Computed values

r2SCAN gives Mg₃Ru (I4/mmm, No. 139) a density of states N(E) averaged over approximately EF ± 0.2 eV of 0.665 states/eV per atom.

SCAN+rVV10 predicts that an ultrathin sheet of Ga₂TeS (P6₃mc, No. 186) (2L) (remark: doubtful) has a valence band maximum below the vacuum level of 4.41 eV.

r2SCAN predicts that DyMn₂Ge₂ (I4/mmm, No. 139) has a net magnetic moment μ of 2.46 μB per atom.

r2SCAN gives the (10-10) surface of Mg3Pd2Ag3 (P-62m) (6.3 Å film) a surface energy σ of 1.26 J m-2.

r2SCAN predicts that a neutral vacancy on the S sublattice (site 2 of 4) in Cd₅ZnS₄Te₂ (P3m1, No. 156) (relative to the pure elements, supercell of 36 atoms) has an energy of formation of 3.02 eV.

PBEsol predicts that a neutral vacancy on the O sublattice in Sr₂TiGaO₆ (Fm-3m, No. 225) (relative to the pure elements, supercell of 30 atoms) has an energy of formation of -0.18 eV.

PBEsol gives Ag₆Sn₅ (C2/c, No. 15) a density of states N(E) averaged over approximately EF ± 0.4 eV of 0.366 states/eV per atom.

r2SCAN-L predicts that Ta₇Nb₉ (Pm-3m, No. 221) has a density of states N(E) averaged over approximately EF ± 0.4 eV of 1.399 states/eV per atom.

HSE06 gives Sc5Al3N8 (Pmmm) an enthalpy of formation of -1.73 eV atom⁻¹.

SevenNet-l3i5 (machine-learned potential) predicts that Si on the Ge site in La₃GeSe₂ (C2/m, No. 12) (1 in every 5 substituted) has a substitutional energy of 0.39 eV.

MACE-MPA-0 (machine-learned potential) predicts that PdZn₅ (Amm2, No. 38) has an enthalpy of formation of -0.21 eV atom⁻¹.

r2SCAN+D3(BJ)-ATM gives an ultrathin sheet of Bi₅SbS₃Te₆ a calculated largest spacing between adjacent energy levels near the Fermi level of 0.932 eV and a calculated energy separation between the highest filled and lowest empty states of 0.932 eV.

SevenNet-l3i5 (machine-learned potential) predicts that Hf₃Co₂NiSi₃ (P3m1, No. 156) has a polycrystalline shear modulus in the Voigt-Reuss-Hill approximation of 32.52 GPa, an E_VRH of 90.82 GPa, a C11 of 180.6 GPa, a C12 of 130.3 GPa, a C13 of 131.4 GPa and a C33 of 166.1 GPa.

r2SCAN predicts that the ZrTaSi(001) surface (I4/mmm, No. 139) (thickness t = 7.3 Å) (remark: doubtful: the k-mesh, or the interpolation on it, may be too coarse) has a workfunction of 3.05 eV.

r2SCAN+SOC predicts that PtAuGa₂ (P-3m1, No. 164) has a density of states N(E) averaged over approximately EF ± 0.4 eV of 0.358 states/eV per atom.

HSE06 predicts that the V₄AgS₈(001) surface (I-4m2, No. 119) (thickness t = 14.4 Å) (remark: doubtful: it includes the strain energy of another functional's geometry) has a surface energy σ of -1.15 J m-2.

r2SCAN gives a neutral Ga-on-Sc antisite (site 1 of 2) in ScGaO3 (R3) (40-atom cell, from the pure elements) an energy of formation of 4.14 eV.

MGGAC gives a neutral vacancy on the Pd sublattice in Pd₃TlH (Pm-3m, No. 221) (calculated in a cell of 40 atoms) a density of states N(E) averaged over approximately EF ± 0.4 eV of 0.121 states/eV per atom.

r2SCAN+D4 gives the In₃Al₂P₅(010) surface (Cm, No. 8) (thickness t = 8.1 Å) a valence band maximum below the vacuum level of 5.69 eV.

LDA gives the Ti₂In(11-20) surface (P6₃/mmc, No. 194) (thickness t = 4.7 Å) a density of states N(E) averaged over approximately EF ± 0.2 eV of 2.224 states/eV per atom.

optPBE-vdW predicts that La₂Sc₄Ge₃O₂ (I4/mmm, No. 139) has a density of states N(E) averaged over approximately EF ± 0.4 eV of 0.588 states/eV per atom.

HSE06 gives Cs₂KRbSe₆ (Cm, No. 8) an average volume per atom of 36.7 A^3/atom.

r2SCAN gives K₆MnTe₄ (P6₃mc, No. 186) a lattice parameter along the a axis of 10.98 Å and a cell length c of 8.386 Å. Experimentally, it has a = 10.911, c = 8.387 Å (diffraction).

HSE06 gives a neutral vacancy on the Bi sublattice in AgBiOSe (P4/nmm, No. 129) (calculated in a cell of 32 atoms) a calculated energy separation between the highest filled and lowest empty states of 0.000 eV.

PBEsol predicts that ScTi₃Co₂Ni₆ (Cm, No. 8) has a density of states N(E) averaged over approximately EF ± 0.4 eV of 1.131 states/eV per atom and a mixing enthalpy with respect to R3m ScTi₃Co₈ and R3m ScTi₃Ni₈ of 4.848 meV atom⁻¹.

MS-B86bl predicts that Ta3InB2 (P63/mmc) has a density of states N(E) averaged over approximately EF ± 0.4 eV of 0.286 states/eV per atom.

PBEsol gives a slab model of the (010) surface of ScHf₅C₆ (film thickness ~10 Å, {110}-oriented with respect to the parent cubic axes) a workfunction of 3.75 eV.

PET-OMat-S (machine-learned potential) predicts that Ag2GeTe3 (Cmc21) (remark: without LO-TO splitting) has an ω_max(Γ) of 213 cm-1.

r2SCAN gives SrCa7Ni4 (P1) an enthalpy of formation of -0.06 eV atom⁻¹.

OFR2 predicts that Hf on the Ta site in Ta₂Ir₆B (Fm-3m, No. 225) (1 in every 8 substituted) has a density of states N(E) averaged over approximately EF ± 0.4 eV of 0.475 states/eV per atom.

HSE06 gives a neutral vacancy on the O sublattice (next to 1 Cr) in Ba₂CaCr₂O₆ (I4/mmm, No. 139) (calculated in a cell of 44 atoms) (remark: doubtful: the moment doesn't fit the electron count, so bands are partly filled on this k-mesh) a calculated largest spacing between adjacent energy levels near the Fermi level of 1.119 eV, a calculated energy separation between the highest filled and lowest empty states of 0.000 eV, a net spin magnetic moment per cell of 24.5 Bohr magnetons and a maximum local spin moment of 3.368 Bohr magnetons.

r2SCAN predicts that a neutral Nb-on-Co antisite (site 6 of 6) in Nb₃MoCo₈ (Cm, No. 8) (calculated in a cell of 36 atoms) has a density of states N(E) averaged over approximately EF ± 0.4 eV of 1.317 states/eV per atom.